According to rev-vdW-DF2, W2S3I2Br2 (P1) has a theoretical band gap of 0.00 eV.
At the DFT (PBEsol) level, NiVLa₂O₆ (R3̄) (remark: not the ground state) shows a theoretical band gap of 0.00 eV.
According to DFT-LDA, Ru₃WNb₂Ti₂ (P4mm) (ordered P4mm structure with 33% unlike-atom pairs) has a theoretical band gap of 0.00 eV.
At the DFT (PBEsol) level, Al₄Pd₅Y (P4/mmm) (-1.5% [100] uniaxial strain) shows a theoretical band gap of 0.00 eV.
According to HSE06 hybrid DFT, BiInTa₆ (Pm3̄) has a theoretical band gap of 0.00 eV.
According to SOGGA, LaCdPS (R-3m) (+1.8% shear strain between [0001] and [1-100]) has a theoretical band gap of 0.74 eV.
At the HSE06 hybrid DFT level, MoSnPtS6 (P3m1) shows a theoretical band gap of 0.00 eV.
According to HSE06+D3(BJ), C8H2Cl4O4 (C2/m) has a theoretical band gap of 4.51 eV.
According to PBEsol+DMFT, wolframite WNiO₄ (+2% biaxial strain parallel to (010)) has a theoretical band gap of 3.03 eV. Experiment gives unstrained WNiO4 (wolframite, P2/c) a band gap of 2.97 eV.
According to HSE06 hybrid DFT, W₃Si₂ (P4/mbm) has a theoretical band gap of 0.00 eV.
At the MS0 level, La4PtSeS2 (P2/m) shows a theoretical band gap of 0.00 eV.
According to WC, ordered Ga₀.₂₅Al₀.₇₅P₀.₇₅As₀.₂₅ (P3m1) has a theoretical band gap of 1.40 eV.
At the HSE06 hybrid DFT level, ordered RbTe₀.₅Se₀.₅S₂ (P1) (-1.2% [001] uniaxial strain) shows a theoretical band gap of 2.08 eV.
At the HSE06 hybrid DFT level, ordered SnS₀.₅Se₁.₅ (Pmm2) shows a theoretical band gap of 0.00 eV.
According to rVV10, V₅Te₂ (I4/mmm) has a theoretical band gap of 0.00 eV.
At the r²SCAN+rVV10 level, AlB2N3 (Cm) (at 4.5 GPa) shows a theoretical band gap of 2.72 eV.
According to HSE06@PBE, ordered GeS₀.₅Te₀.₅ (R3m) (-0.75% biaxial strain parallel to (0001)) has a theoretical band gap of 0.51 eV.
At the PBEsol+D3(BJ) level, ordered RbCuS₀.₅Te₀.₅ (Amm2) (+3% [010] uniaxial strain, lateral dimensions fixed) shows a theoretical band gap of 1.41 eV.
At the r2SCAN meta-GGA level, HfSe₂ (P4₂/nmc) shows a theoretical band gap of 0.50 eV. Experimentally, HfSe2 (P-3m1) has a band gap of 1.31 eV (20 K, transmittance and thermoreflectance).
At the PBEsol+D3 level, C9H7P3 (P-1) (+2% biaxial strain in the (001) plane, other dimensions held) shows a theoretical band gap of 1.37 eV.
At the vdW-DF3-opt2 level, BiSr₄SbBr₂ (P2₁/m) shows a theoretical band gap of 0.66 eV.
At the HSE06 hybrid DFT level, Zr3ReAl3Si2 (P-62m) (+2% uniaxial strain along [0001]) shows a theoretical band gap of 0.00 eV.
At the DFT-LDA level, Cd₃Pb₃SSe₅ (P3m1) shows a theoretical band gap of 0.20 eV.
According to HSE06 hybrid DFT, Ti₄AsSb₂Bi (P2/m) (at the lattice parameters of Sc₄AsSb₂Bi) has a theoretical band gap of 0.00 eV.
According to HSE06 hybrid DFT, Cs₃SO₄H (P4̄3m) (+2% [111] uniaxial strain, lateral dimensions fixed) has a theoretical band gap of 3.88 eV.
At the mTASK level, AlKSe₂ (I4̄2d) shows a theoretical band gap of 5.75 eV.
According to HSE06 hybrid DFT, BiScNa₂Se₂S₂ (P2/m) has a theoretical band gap of 2.43 eV.
According to r2SCAN meta-GGA, TiNi4Zn2Ge (Immm) has a theoretical band gap of 0.00 eV.
According to OFR2, Co₇Pt (P6̄m2) has a theoretical band gap of 0.00 eV.
According to optB88-vdW, RuMo₅Ge₂ (P4̄m2) has a theoretical band gap of 0.00 eV.
According to HSE12s, AlPd₆Ta (P4/mmm) (+2% [001] uniaxial strain) has a theoretical band gap of 0.00 eV.
According to HSE06 hybrid DFT, Mn4Rh4Ir3RuSi4 (P-43m) has a theoretical band gap of 0.00 eV.